Calculations on BeCd4Se2Te3(010) (space group Cm, monoclinic) (slab thickness = 4.3 Å) with DFT (r2SCAN) yield an electron affinity (EA) of 3.3 eV. Calculations on GaP(110) (slab thickness = 3.8 Å) with PBE+D3 yield an electron affinity (EA) of 3.7 eV. In experiments on it, the electron affinity is 3.74 eV ((110) face, photoemission ionisation energy less the band gap). With DFT (LDA), we obtain for a 2D form of Ge2SSe (space group P21/m, monoclinic) (2-layer-thick film) an electron affinity (EA) of 3.8 eV. With PBEsol+D3(BJ), we obtain for HgZn3S4(010) (space group Cm, monoclinic) (slab thickness = 9.6 Å) an electron affinity (EA) of 4.2 eV. With DFT (r2SCAN), we obtain for zinc-blende AlP(110) (slab thickness = 9.7 Å) an electron affinity (EA) of 4.6 eV. With HSE06@PBE, we obtain for the (100) surface of rutile GeO2 (space group P42/mnm) (9.0 Å film) an electron affinity (EA) of 6.2 eV. With DFT (PBE), we obtain for a neutral missing S atom (site 2 of 4) in a sheet of W2MoS4Se2 (periodic cell with 27 atoms) (remark: doubtful) an electron affinity (EA) of 4.6 eV. With hybrid DFT (HSE06), we obtain for Si(001) (H-terminated 12.2 Å slab) an electron affinity (EA) of 3.6 eV. Calculations on HfGeO4(010) (space group Cmmm, orthorhombic) (slab thickness = 13.4 Å) with HSE06@PBE yield an electron affinity (EA) of 5.7 eV. With HSEsol, we obtain for InN(11-20) (slab thickness = 3.6 Å) an electron affinity (EA) of 4.2 eV. Measurements on InN (P63mc) find an electron affinity of 5.8 eV. Calculations on a 2D form of CdSn5O6 (space group Pmm2, orthorhombic) (1 ML) with rVV10 (remark: doubtful) yield an electron affinity (EA) of 3.4 eV. Calculations on a 2D form of BiSbSe2Te (space group R3m, rhombohedral) (1 ML) with PBE+D3(BJ) yield an electron affinity (EA) of 4.7 eV. With RPBE+D3(BJ), we obtain for InP(110) (slab thickness = 10.5 Å) an electron affinity (EA) of 4.1 eV. Experiment gives it an electron affinity of 4.38 eV (single crystal, (110) face, photoelectric threshold minus gap). With DFT (LDA), we obtain for a 2D form of Sb2Se3 an electron affinity (EA) of 4.5 eV. Calculations on a 2D form of SnSSe (space group P63mc, hexagonal) (2-layer-thick film) with rev-vdW-DF2 (remark: doubtful) yield an electron affinity (EA) of 5.8 eV. With hybrid DFT (HSE06), we obtain for B2 CsI(110) (slab thickness = 6.6 Å) an electron affinity (EA) of 1.4 eV. As measured, CsI (Pm-3m) has an electron affinity of 0.1 eV. Calculations on the (100) surface of InGaAl2N4 (space group I-4) (6.8 Å film) with HSEsol yield an electron affinity (EA) of 4.5 eV. Calculations on CdZnSe2(11-20) (space group R3m, rhombohedral) (slab thickness = 8.4 Å) with HSE06@PBE yield an electron affinity (EA) of 4.0 eV. With PBE+D3(BJ), we obtain for GaAl3PAs3(11-20) (space group R3m, rhombohedral) (slab thickness = 4.0 Å) an electron affinity (EA) of 3.5 eV. With DFT (LDA), we obtain for a 2D form of GeBiSbTe4 (space group R3m, rhombohedral) (1 ML) an electron affinity (EA) of 4.3 eV. With DFT (LDA), we obtain for In2Al3As5(11-20) (space group R3m, rhombohedral) (slab thickness = 8.3 Å) an electron affinity (EA) of 4.2 eV. With DFT (PBE), we obtain for the (100) surface of GaAl2As3 (space group Imm2) (4.1 Å film) an electron affinity (EA) of 3.7 eV. Calculations on perovskite NaSbO3(100) (slab thickness = 5.5 Å) with DFT (r2SCAN) yield an electron affinity (EA) of 4.5 eV. With HSE06@PBE, we obtain for ZnSiN2(11-20) (space group R3m, rhombohedral) (slab thickness = 4.5 Å) an electron affinity (EA) of 4.2 eV. With PBE+rVV10L, we obtain for scheelite-type ZrSiO4(001) (slab thickness = 10.6 Å) an electron affinity (EA) of 3.4 eV. With rVV10, we obtain for a 2D form of 3R-MoSe2 (1 ML) an electron affinity (EA) of 3.8 eV. With HSE03, we obtain for the (010) surface of SnGeTe2 (space group Cm) (8.6 Å film) an electron affinity (EA) of 3.9 eV. With DFT (PBE), we obtain for a (110) surface slab of AlAs (~14 Å thick, outermost As replaced by Sb) an electron affinity (EA) of 4.3 eV. Calculations on the (101) surface of Bi2O2Te (space group I4/mmm) (3.8 Å film) with PBE+D4 yield an electron affinity (EA) of 3.8 eV. With TPSS, we obtain for a sheet of HfTiS4 an electron affinity (EA) of 5.7 eV. With DFT (PBEsol), we obtain for Sn2Ge4Se3Te3(010) (space group Cm, monoclinic) (slab thickness = 6.3 Å) an electron affinity (EA) of 4.2 eV. With HSE06@PBE, we obtain for vacancy-ordered double perovskite Cs2PtBr6(110) (slab thickness = 3.8 Å) an electron affinity (EA) of 4.1 eV.